{"compound": "ScSbO4", "space_group": "I-4m2", "method": "hybrid DFT (HSE06)", "total magnetic moment per atom [μB/atom]": 0.0}
{"compound": "Fe4O5", "space_group": "C2/m", "method": "r2SCAN+U", "theoretical electronic band gap [eV]": 0.2}
{"compound": "RbAuSe", "space_group": "Cmcm", "method": "DFT (r2SCAN)", "total magnetic moment per atom [μB/atom]": 0.0}
{"compound": "Li4Ga3H12(BH4)", "space_group": "Cm", "method": "DFT (r2SCAN)", "volumetric mass density [g cm⁻³]": 1.74, "ΔE vs. competing phases [meV/atom]": 30, "cohesive energy (E_coh) [eV atom⁻¹]": 2.62}
{"compound": "Cs6FeMo2O10", "space_group": "P-1", "method": "r2SCAN+U", "volumetric mass density [g cm⁻³]": 3.96, "ΔE vs. competing phases [meV/atom]": 38}
{"compound": "LiF", "space_group": "P63/mmc", "method": "DD-r2SCANH", "theoretical electronic band gap [eV]": 14.3, "expt.": "LiF (Fm-3m): band gap 14.2 eV (single crystal, direct)"}
{"compound": "Cs3Tl2InBi2", "space_group": "Cmcm", "method": "DFT (PBE)", "volumetric mass density [g cm⁻³]": 5.37, "cohesive energy (E_coh) [eV atom⁻¹]": 1.97}
{"compound": "SnClF", "space_group": "Pnma", "method": "hybrid DFT (HSE06)", "theoretical direct band gap [eV]": 4.31}
{"compound": "LaInO3", "space_group": "R3c", "method": "DFT (r2SCAN)", "volume [Å³/atom]": 14, "expt.": "LaInO3 (Pnma): volume 13.97 Å³/atom (295 K, diffraction)"}
{"compound": "CrF3", "space_group": "R-3c", "method": "r2SCAN+U", "spontaneous weak-ferromagnetic magnetisation μ_0M [mT]": 60.3}
{"compound": "CeIr2Sn2", "space_group": "P4/nmm", "method": "DFT (r2SCAN)", "E_f [eV atom⁻¹]": -0.6}
{"compound": "RbMnCl4", "space_group": "R-3", "method": "DFT (PBE)", "total magnetic moment per atom [μB/atom]": 0.7}